{"formula": "Cl2Hf3N2", "sg": "No. 160", "xc": "r2SCAN+rVV10", "theoretical E_gap [eV]": 0.00}
{"formula": "Ba3Al2Te6", "sg": "C2/c", "xc": "hybrid DFT (HSE06)", "theoretical E_gap [eV]": 2.49}
{"formula": "TiGeO4", "sg": "P21/c", "xc": "hybrid DFT (HSE06)", "theoretical E_gap [eV]": 3.22}
{"formula": "Ba2O6PaSb", "sg": "No. 146", "xc": "hybrid DFT (HSE06)", "theoretical E_gap [eV]": 3.47}
{"formula": "MgMo3S3Se", "sg": "No. 2", "xc": "DFT (r2SCAN)", "theoretical E_gap [eV]": 1.49}
{"formula": "AuO2Sc", "sg": "No. 166", "case": "start: HSE06", "xc": "G₀W₀@HSE06 with spin-orbit coupling", "theoretical E_gap [eV]": 3.33}
{"formula": "AuCsH2O2", "sg": "No. 1", "xc": "DFT (r2SCAN)", "theoretical E_gap [eV]": 3.68}
{"formula": "alpha-AlH3", "xc": "hybrid DFT (HSE06)", "theoretical E_gap [eV]": 3.46, "experiment": "optical gap 3.72 eV (powder, UV-vis diffuse reflectance absorption edge)"}
{"formula": "Sc(SO4)Cl", "sg": "Pnma", "xc": "r2SCAN+rVV10", "theoretical E_gap [eV]": 4.61}
{"formula": "Cu2ILuSe2", "sg": "No. 160", "xc": "hybrid DFT (HSE06)", "theoretical E_gap [eV]": 1.94}
{"formula": "Sc5Re2C7", "sg": "Cmmm", "xc": "r2SCAN+rVV10", "theoretical E_gap [eV]": 0.00}
{"formula": "C4H4O2N4", "sg": "No. 69", "xc": "HSE06+D3", "theoretical E_gap [eV]": 4.28}
{"formula": "Ba2H6Mg", "sg": "No. 164", "xc": "hybrid DFT (HSE06)", "theoretical E_gap [eV]": 3.89}
{"formula": "InP2RbSe6", "sg": "No. 149", "xc": "hybrid DFT (HSE06)", "theoretical E_gap [eV]": 2.16}
{"formula": "Br5SbSr4", "sg": "No. 71", "xc": "hybrid DFT (HSE06)", "theoretical E_gap [eV]": 2.07}
{"formula": "Cs3Na2H5", "sg": "I4/mmm", "xc": "r2SCAN+rVV10", "theoretical E_gap [eV]": 2.99}
{"formula": "Ag2Br4Hg", "sg": "No. 82", "xc": "hybrid DFT (HSE06)", "theoretical E_gap [eV]": 2.40}
{"formula": "NaLaO2", "sg": "R-3m", "xc": "r2SCAN+rVV10", "theoretical E_gap [eV]": 4.62}
{"formula": "BiC2NaO6", "sg": "No. 15", "xc": "hybrid DFT (HSE06)", "theoretical E_gap [eV]": 5.22}
{"formula": "KWO2N", "sg": "P4mm", "xc": "DFT (r2SCAN)", "theoretical E_gap [eV]": 1.60}
{"formula": "IrPS", "sg": "Pca21", "xc": "hybrid DFT (HSE06)", "theoretical E_gap [eV]": 2.57}
{"formula": "Ba6CdSn3Nb2O18", "sg": "I4/m", "xc": "an optimally tuned hybrid with spin-orbit coupling", "theoretical E_gap [eV]": 3.76}
{"formula": "ClScTe", "sg": "No. 59", "xc": "hybrid DFT (HSE06)", "theoretical E_gap [eV]": 1.09}
{"formula": "BiTe2Tl", "sg": "No. 166", "xc": "hybrid DFT (HSE06)", "theoretical E_gap [eV]": 0.68}
{"formula": "RhTeI", "sg": "C2/m", "xc": "hybrid DFT (HSE06)", "theoretical E_gap [eV]": 1.02}
{"formula": "IKSe2Tl4", "sg": "No. 140", "xc": "hybrid DFT (HSE06)", "theoretical E_gap [eV]": 0.68}
{"formula": "CuLi3O2", "sg": "No. 72", "xc": "hybrid DFT (HSE06)", "theoretical E_gap [eV]": 3.15}
{"formula": "O3Rb2Si", "sg": "No. 63", "xc": "hybrid DFT (HSE06)", "theoretical E_gap [eV]": 5.18}
{"formula": "orthorhombic Ca2Si", "sg": "No. 62", "xc": "hybrid DFT (HSE06)", "theoretical E_gap [eV]": 0.73, "experiment": "band gap 0.9 eV (298 K)"}
{"formula": "AsGe3Ir2Y2", "sg": "No. 71", "xc": "DFT (r2SCAN)", "theoretical E_gap [eV]": 0.00}
{"formula": "AlO2Tl", "sg": "No. 227", "xc": "G0W0 with spin-orbit coupling", "theoretical E_gap [eV]": 3.30}
{"formula": "BiDy2InPd4", "sg": "No. 123", "xc": "DFT (r2SCAN)", "remark": "4f levels left out", "theoretical E_gap [eV]": 0.00}